Ti2MoCr [Fm-3m] was studied in GGA-PBEsol (remark: not the ground state), where its mean density of states in a window of roughly ±0.2 eV centred on EF equals 1.567 states/eV per atom, its average vF equals 3.406 10⁵ m/s, its near-EF spin polarization equals -35.98 %, its VRH shear modulus G equals 42.49 GPa, its E_Hill equals 116.3 GPa and its second-order elastic constant C11 equals 222.2 GPa.

BaSrTiNbO6 [F-43m] (keeping the BaSrZrNbO6 lattice) was studied in SCAN, where its mean density of states in a window of roughly ±0.2 eV centred on EF equals 0.247 states/eV per atom.

Ba3La [P4/mmm] was studied in HSE06 hybrid DFT (remark: doubtful: it includes the strain energy of another functional's geometry), where its E_f equals 0.1 eV atom⁻¹.

Within r²SCAN+D4, Na2Bi2O2SSe [P4mm] (uniaxial [001] strain of -0.75%) is found to have a V/N of 19 Å³ per atom.

In4NP2As [P-4m2] was studied in vdW-DF3-opt1 (remark: doubtful: it includes the strain energy of another functional's geometry), where its E_f equals -0.1 eV atom⁻¹.

La2LuAlS6 [R3] was studied in r²SCAN+SOC, where its electron effective mass equals 0.92 m0.

MgLa2Y [P4mm] ((001) biaxial strain, ε = -1.6%) was studied in MACE-MPA-0 (machine-learned potential), where its lowest optical-branch frequency at the BZ center (negative for an imaginary mode) equals 62.36 cm-1.

Within GGA-PBEsol, HfSiO4 [P4/nbm] is found to have a V/N of 10 Å³ per atom. In experiments on HfSiO4 (I41/amd), the volume is 10.73 Å³/atom (diffraction).

Sn3Ge3Se2Te4 [Cm] (P = 3 GPa) was studied in rVV10 (remark: without LO-TO splitting), where its highest phonon wavenumber at q = 0 (without LO–TO splitting) equals 164 cm-1.

Within HSE12s, Hf4N [Cmmm] (keeping the Ti4N lattice) is found to have a calculated VBM–CBM gap of 0.0 eV.

Within SCAN0, Rb2NaIrCl6 [I4/m] is found to have a V/N of 26 Å³ per atom.

copper germanium sulfide [Imm2] (uniaxial [001] strain of +2.4%, laterally clamped) was studied in HSE06 hybrid DFT (remark: doubtful), where its calculated VBM–CBM gap equals 0.7 eV. In the lab, unstrained Cu2GeS3 (Cc) shows a band gap of 1.65 eV (powder, 295 K, quantum-efficiency edge).

Within SevenNet-l3i5 (machine-learned potential), SrAgF4 [I4/mcm] is found to have a V/N of 16 Å³ per atom.

Within GGA-PBEsol, B5PAs2Sb2 [Imm2] (remark: doubtful) is found to have an electron effective mass of 0.35 m0.

ZrMoSe3Te [P3m1] (P = 4 GPa) was studied in DFT-LDA, where its mean density of states in a window of roughly ±0.2 eV centred on EF equals 0.628 states/eV per atom.

HfGe [P63/mmc] (started as wurtzite) was studied in r2SCAN meta-GGA, where its ρab (phonon-limited, 300 K) equals 42.62 μΩ cm, its phonon contribution to the c-axis resistivity at room temperature equals 11.89 μΩ cm, its e-ph coupling constant equals 0.096 and its average distance an electron travels between collisions at room temperature equals 28.53 nm. Experiment gives HfGe (Pnma) a resistivity of 160 μΩ cm (polycrystal, 293 K, four-probe).